* rhombohedral Ru$_{4}$Ge$_{3}$Si (space group #146), spin-unpolarized: r²SCAN computed least direct gap 0.30 eV
* orthorhombic ZnNi$_{4}$O$_{6}$ (space group #63): r²SCAN mean absorption of a small sphere in water from 400 to 700 nm 12.7 μm² per μm³
* hexagonal LiCu (space group #187): r²SCAN density 4.71 g/cm³, cohesive energy 2.70 eV/atom, states at Fermi level 0.322 per eV per atom
* tetragonal Li$_{3}$SnTe (space group #129): GGA-PBEsol volume 21.5 Å³/atom
* cubic aluminium antimonide (AlSb) (space group #223): r2SCAN+rVV10 net magnetic moment 0.00 μB/atom
* Cu2GaAl3 (space group P-4m2): r²SCAN spin polarisation of the current, negative for the minority spin 0.00 %, lowest plasma frequency of any direction 7.65 eV, highest plasma frequency of any direction 8.16 eV, resistivity times mean free path 9.7 10⁻¹⁶ Ω m², resistivity times mean free path, along the best axis 9.3 10⁻¹⁶ Ω m², resistivity times mean free path, along the worst axis 10.8 10⁻¹⁶ Ω m²
* Rb3KBa4Ti4Nb4O24 (space group R3m): r²SCAN (remark: without LO-TO splitting) highest zone-center phonon frequency 829 cm-1
* monoclinic RbGaP$_{2}$ (space group #4): r²SCAN bulk modulus 35 GPa
* RhOBr (space group Pmmn): optB86b-vdW formation energy -0.54 eV/atom
* Li2BaSnS4 (space group I-42m): r2SCAN+rVV10 with independent particles and HSE06's gap, at long wavelengths long-wave birefringence by independent particles 0.016, long-wave refractive index by independent particles 2.17
* orthorhombic ScIrSe$_{3}$ (space group #62): HSE computed band gap 0.98 eV
* cubic Ti$_{4}$V$_{4}$Fe$_{15}$Si$_{9}$ (space group #216): r²SCAN (remark: the magnetic order is undecided) largest atomic moment 1.49 μB, magnetisation 0.03 T, size of the spin polarisation at Fermi level 2 %
* rhombohedral Sc$_{3}$AsSe$_{2}$ (space group #166), (01$\bar{1}$5) slab: r²SCAN surface energy 0.92 J/m2
* orthorhombic Fe$_{5}$CoB$_{2}$ (space group #31): r²SCAN bulk modulus 206 GPa
* rhombohedral NaCu$_{3}$S$_{2}$ (space group #166): r2SCAN+rVV10 density 3.72 g/cm³, energy above competing phases 89 meV/atom, cohesive energy 3.73 eV/atom
* Mn3InO6 (space group Ia-3): r2SCAN with the gap of HSE06, with independent particles film's extinction coefficient k at 193 nm 1.12, film's refractive index n at 193 nm 2.40
* rhombohedral MnAl$_{3}$Si$_{2}$As$_{3}$Se (space group #160): HSE largest atomic moment 4.36 μB, magnetisation 0.00 T, lead of parallel spins over the best other order -51 meV per magnetic atom
* Sr3Sn2O5S2 (space group I4/mmm): r2SCAN+rVV10 formation energy -2.36 eV/atom
* hexagonal TiBeGe (space group #194): r²SCAN phonon-limited resistivity at 300 K 18.1 μΩ cm
* tetragonal LuHfPt$_{2}$Sn$_{2}$ (space group #122), (0 0 1) slab: r²SCAN work function 4.29 eV
* beta-divanadium pentoxide: r2SCAN+rVV10 computed least direct gap 2.11 eV; vs lab value: V2O5 (Pmmn): smallest direct gap 2.3 eV (powder, diffuse reflectance)
* γ-NaAsSe$_{2}$ (space group #7): DD-RSH-CAM with spin-orbit coupling computed excess of the least direct gap over the band gap by DD-RSH-CAM 0.00 eV
* InSiPS (space group P63mc), start: r²SCAN, carriers: electrons: G0W0 from r2SCAN, with spin-orbit coupling where it matters, averaged at 300 K, over all directions mean electron mass by G0W0 0.40 mₑ
* monoclinic GeSi$_{2}$N$_{4}$ (space group #11): derived from first-order quasi-harmonic phonons in HSE06 (with r2SCAN's k-mesh correction) thermoelastic relaxation strength at 300 K by HSE06 0.36 parts per thousand
* covellite copper(II) sulphide: r²SCAN volume 16.8 Å³/atom; vs lab value: volume 16.82 Å³/atom (55 K, diffraction)
* tetragonal Sr$_{6}$PbFe$_{4}$O$_{10}$Cl$_{6}$ (space group #123), carriers: holes: HSE06 with spin-orbit coupling where it matters, averaged at 300 K, over all directions (remark: without spin-orbit coupling) mean hole mass in HSE06 0.28 mₑ
* tetragonal Zn$_{2}$CoS$_{3}$ (space group #119), temperature: 300: Boltzmann equation in r2SCAN+rVV10 mean width of the phonons, as a share of their frequency, at 300 K by the Boltzmann equation in r2SCAN 1.27 %, share of the lattice thermal conductivity that is tunnelling between modes at 300 K by the Boltzmann equation in r2SCAN 0.39 %
* tetragonal TaNb$_{5}$Sn$_{2}$ (space group #115): phonons alone in r2SCAN, at 300 K mean free path of electrons at 300 K in r2SCAN 0.9 nm
* trigonal KLa$_{2}$CuO$_{4}$ (space group #164): r2SCAN+U volume 18.4 Å³/atom
* monoclinic Sm$_{2}$CuFeO$_{6}$ (space group #14): r2SCAN+U density 7.53 g/cm³, energy above competing phases 13 meV/atom
* rhombohedral RbHg$_{3}$Cd$_{3}$GeAs$_{3}$S$_{12}$ (space group #146): r²SCAN net magnetic moment 0.00 μB/atom
* ZnSe2O5 (space group C2/c): r2SCAN+D4 formation energy -1.05 eV/atom; vs lab value: ZnSe2O5 (Pbcn): formation enthalpy -888.3 kJ/mol, or -1.151 eV/atom (single crystal, 298.15 K, solution calorimetry)